Simulation summary

[PBEsol] rhombohedral FeNi (space group R3̄m, #166), -1% uniaxial strain along [0001]: net spin moment = 1.57 μ_B/atom; vs expt.: unstrained FeNi (alloy, Fm-3m): saturation moment per atom = 1.64 μB (magnetic induction)
[PBE] O₃PRu, ultrathin sheet: net spin moment = 0.14 μ_B/atom
[r2SCAN] MoFe2B4 (space group Immm), +2.25% biaxial strain in the (100) plane: net spin moment = 0.39 μ_B/atom
[PBEsol+U] monoclinic Na₂NiO₄Ti (space group P2/m, #10), -0.75% biaxial strain in the (100) plane: net spin moment = 0.25 μ_B/atom
[r2SCAN] monoclinic InLiMn₄O₁₀ (space group Pm, #6): net spin moment = 0.75 μ_B/atom
[MS2] cubic FeHfKLaO₆ (space group F4̄3m, #216): net spin moment = 0.20 μ_B/atom
[PBE] Fe3Al (space group Fm-3m): net spin moment = 1.49 μ_B/atom; vs expt.: saturation moment per atom = 1.3 μB
[r2SCAN] Rb2CrSn3O9 (space group P63/mmc): net spin moment = 0.13 μ_B/atom
[r2SCAN] SrV2Sb2O7 (space group R32): net spin moment = 0.00 μ_B/atom
[PBE] MnCoNi6 (space group P4/mmm): net spin moment = 1.09 μ_B/atom
[WC] orthorhombic CoCu₃ (space group Cmmm, #65), +3% uniaxial strain along [100]: net spin moment = 0.33 μ_B/atom
[WC] RuPd2Co3Si3 (space group Amm2): net spin moment = 0.24 μ_B/atom
[PBE] trigonal C₂SiV (space group P3m1, #156): net spin moment = 0.12 μ_B/atom
[r2SCAN] Na2MnNiF7 (space group Imma): net spin moment = 0.18 μ_B/atom
[PBE] hexagonal Ga₂LuMn₂Ni (space group P6̄2m, #189): net spin moment = 0.92 μ_B/atom
[HSE03] orthorhombic HfO₄V (space group Pmc2₁, #26): net spin moment = 0.17 μ_B/atom